First-principles data

With an optimally tuned hybrid with spin-orbit coupling, we obtain for TlOCl (R-3m) a calculated band gap of 2.52 eV.

Calculations on LiCaMgSiN<sub>3</sub> (C2/m) with r²SCAN yield a total (electronic + ionic) dielectric constant of 13.6.

Calculations on NaLi<sub>3</sub>Ba<sub>2</sub>As<sub>3</sub> (P-62m) with r2SCAN+rVV10 yield a cell volume per atom of 25.6 Å3/atom.

Calculations on Sr<sub>2</sub>NiZrO<sub>6</sub> (R-3) with r²SCAN yield a cell volume per atom of 12.1 Å3/atom.

With phonons alone in PBEsol, at 300 K, we obtain for RhIrBeSi (F-43m) an electron mean free path at room temperature of 28.6 nm.

With HSE06, we obtain for Si<sub>2</sub>H<sub>2</sub>S (Cmcm) a calculated E<sub>g</sub>^dir of 1.96 eV.

Calculations on Na<sub>2</sub>Cu<sub>2</sub>ZrS<sub>4</sub> (C2/m) with r2SCAN+rVV10 yield a cell volume per atom of 18.2 Å3/atom.

With r²SCAN, we obtain for NaZr<sub>2</sub>N<sub>3</sub> (C2/m) a crystallographic density D<sub>x</sub> of 5.53 g/cm^3, an E<sub>compound</sub> − E<sub>competing</sub> phases of 44 meV per atom and an atomisation energy per atom of 6.02 eV atom⁻¹.

With GGA-PBEsol, we obtain for MgAuIn (F-43m) (wavelength: 633, thickness: 10) a minimum plasma frequency over polarization directions of 7.54 eV, a spectral width of the transparent region above the lowest plasmon frequency of 0.00 eV, a reflectance at 633 nm of 85 %, a Q<sub>LSP</sub> (−ε′/ε″) at 633 nm of 2.90, a CIE L* of 88 and an a* of 6.

With r2SCAN+rVV10, we obtain for Cs<sub>2</sub>LiRhF<sub>6</sub> (Fm-3m) a highest Γ-point phonon frequency without LO–TO splitting of 491 cm-1, a Raman shift of the most intense peak of 491 cm-1, a differential Raman cross-section per unit volume of the most intense peak above 50 cm⁻¹ of 74.1 10⁻⁹ per cm and steradian, a combined scattering efficiency of all Raman peaks above 50 cm⁻¹ (longitudinal optical phonons omitted) of 152.5 10⁻⁹ per cm and steradian and an integrated intensity of the strongest Raman peak relative to the total above 50 cm⁻¹ (LO modes excluded) of 49 %.

Calculations on BaHgSbH (P4/nmm) with GGA-PBEsol yield an electron-phonon resistivity at 300 K of 109.2 μΩ·cm.

Calculations on Na<sub>2</sub>LiNb<sub>3</sub>O<sub>9</sub> (P3c1) with r2SCAN, for one domain at 0 K yield an absolute c-axis piezoelectric strain coefficient d<sub>33</sub> of 13.5 pC/N.

Calculations on Ga<sub>6</sub>S<sub>7</sub> (P3m1) with r²SCAN yield a cell volume per atom of 22.0 Å3/atom.

With r²SCAN, we obtain for YTiTaO6 (P21/c) a crystallographic density D<sub>x</sub> of 6.52 g/cm^3, an E<sub>compound</sub> − E<sub>competing</sub> phases of -7 meV per atom and an atomisation energy per atom of 7.25 eV atom⁻¹.

With GGA-PBE, we obtain for CsSn<sub>2</sub>Ta<sub>3</sub>O<sub>10</sub> (Amm2) a calculated E<sub>g</sub>^dir of 2.73 eV.

Calculations on Mg<sub>2</sub>AuAl<sub>3</sub> (P6<sub>3</sub>/mmc) with GGA-PBEsol yield a cell volume per atom of 17.7 Å3/atom.

Calculations on NaOsCl<sub>6</sub> (R-3) with r2SCAN+rVV10 yield a maximum on-site magnetic moment of 1.59 μB, a μ<sub>0M</sub> of 0.00 T and an energy of the lowest non-ferromagnetic order relative to the ferromagnetic state of -26 meV per magnetic atom.

Calculations on Na2Ti(BO3)2 (R-3) with r²SCAN yield a crystallographic density D<sub>x</sub> of 3.12 g/cm^3, an E<sub>compound</sub> − E<sub>competing</sub> phases of -3 meV per atom and an atomisation energy per atom of 5.99 eV atom⁻¹.

Calculations on Sr<sub>2</sub>Ag<sub>3</sub>Ge<sub>5</sub> (P-4m2) with r²SCAN yield a crystallographic density D<sub>x</sub> of 6.56 g/cm^3, an E<sub>compound</sub> − E<sub>competing</sub> phases of 55 meV per atom, an atomisation energy per atom of 3.47 eV atom⁻¹ and an electronic density of states at the Fermi level N(E<sub>F</sub>) of 0.31 per eV per atom.

With r2SCAN, for the best-conducting or the mean polarisation, we obtain for SrPdGa (Pnma) a ħω_p of the lowest plasmon (most conductive polarisation or polarisation average) of 11.80 eV.

Calculations on VMoH3 (P4/nmm) with r²SCAN yield a cell volume per atom of 7.7 Å3/atom.

Calculations on rock-salt yttrium nitride (Fm-3m) with r²SCAN yield a hole effective mass in the heaviest direction of 0.505 m0 and a splitting between the top two valence bands at the VBM of 0.00 eV.

With r²SCAN, we obtain for AcCuO2 (#166) an E<sub>form</sub> of -2.46 eV atom⁻¹.

Calculations on RbInO<sub>2</sub> (I-42d) with r²SCAN yield a shear modulus of 15.4 GPa and a Young's modulus E of 41.7 GPa.

Calculations on rubidium tetrathiotungstate (Rb<sub>2</sub>WS<sub>4</sub>) (Pnma) with r2SCAN+rVV10 yield a crystallographic density D<sub>x</sub> of 3.85 g/cm^3, an E<sub>compound</sub> − E<sub>competing</sub> phases of -117 meV per atom and an atomisation energy per atom of 4.36 eV atom⁻¹.

With r²SCAN, we obtain for Co<sub>2</sub>Pd<sub>2</sub>Be<sub>3</sub>Al (P4/mmm) a cell volume per atom of 10.5 Å3/atom.

Calculations on Mg3Pt3SnGe2 (I-4m2) with r²SCAN yield a crystallographic density D<sub>x</sub> of 8.89 g/cm^3, an E<sub>compound</sub> − E<sub>competing</sub> phases of 27 meV per atom, an atomisation energy per atom of 4.34 eV atom⁻¹ and an electronic density of states at the Fermi level N(E<sub>F</sub>) of 0.43 per eV per atom.

With r2SCAN+rVV10, we obtain for TlNi<sub>2</sub>S<sub>3</sub> (P-3m1) a cell volume per atom of 18.5 Å3/atom.

Calculations on Ge2SbTe2 (I4/mmm) with r²SCAN yield a cell volume per atom of 27.3 Å3/atom.

Calculations on LuOs<sub>3</sub>B<sub>2</sub> (P6/mmm) with r²SCAN yield a cell volume per atom of 13.1 Å3/atom. In experiments on it, the volume is 13.16 Å³/atom (diffraction).

With GGA-PBEsol, we obtain for LiYIn2 (Cmcm) a magnetic moment per atom of 0.00 Bohr magnetons per atom.

With r²SCAN, we obtain for strontium squarate (SrC<sub>4</sub>O<sub>4</sub>) (P4/m) a r2SCAN electronic dielectric constant of 3.00.